DFT results

crystal	symmetry	case	functional	remark	result	experiment
C5H8BrIN2OTe	P-1	-	HSE06+D3(BJ)	doubtful	electron effective mass m* 4.26 m_0	-
BaNa4Y4	I4/mmm	-	PET-OMat-S (machine-learned potential)	-	V/N 35.7 A^3/atom	-
ZrSnPtTe6	Cm	-	DFT (LDA)	doubtful: it includes the strain energy of another functional's geometry	ΔE_f -0.36 eV per atom	-
InCu7O4	C2/m	-	GW (G₀W₀@PBEsol)	-	calculated minimum direct band gap 0.696 eV	-
C14H16Ag2N6O8	P-1	at 2 GPa	r2SCAN+D3(BJ)	without LO-TO splitting	highest optical phonon frequency at Γ 3242 cm-1	-
magnesium pyroarsenate	C2/m	using the Mg2Ta2O7 cell parameters	TPSS	-	median of the optical transition energies 9.391 eV	-
BaAgPTe4	I-4	-	B3LYP	-	calculated VBM–CBM gap 1.64 eV	-
NbMoInC	P-3m1	-	DFT (r2SCAN)	-	lattice constant a 3.149 Å; length of lattice vector c 14.17 Å; mass per unit volume 8.616 g/cm^3; ⟨d_NN⟩ 2.356 Å	-
CdSnGe2P3As	P1	-	DFT (r2SCAN)	-	density of states within about 0.2 eV of the Fermi energy 0.095 states/eV per atom	-
TaCoIr	P63/mmc	-	BEEF-vdW	-	V/N 14.2 A^3/atom	-
Ta5Ga3	I4/mcm	-	r2SCAN+rVV10	doubtful: it includes the strain energy of another functional's geometry	ΔE_f -0.34 eV per atom	formation enthalpy -226.4 kJ/mol (powder, direct synthesis calorimetry at 1373 K)
HgMg7S6Se2	P3m1	-	DFT (r2SCAN)	-	bulk modulus B_0 57 GPa	-
AlGaTe3	Pmm2	-	PET-OMAD-S (machine-learned potential)	-	ΔE_f -0.31 eV per atom	-
C8H12P4	P-1	-	rVV10	doubtful	directional harmonic mean hole mass ⟨1/m_h*⟩⁻¹ 1.268 m_0	-
CaPb2S3	P-3m1	-	WC	-	electron effective mass m* 0.23 m_0	-
Sc2TaNbO8	Pnc2	-1.2% biaxial strain in the (001) plane	DFT (PBEsol)	-	electron effective mass m* 1.71 m_0	-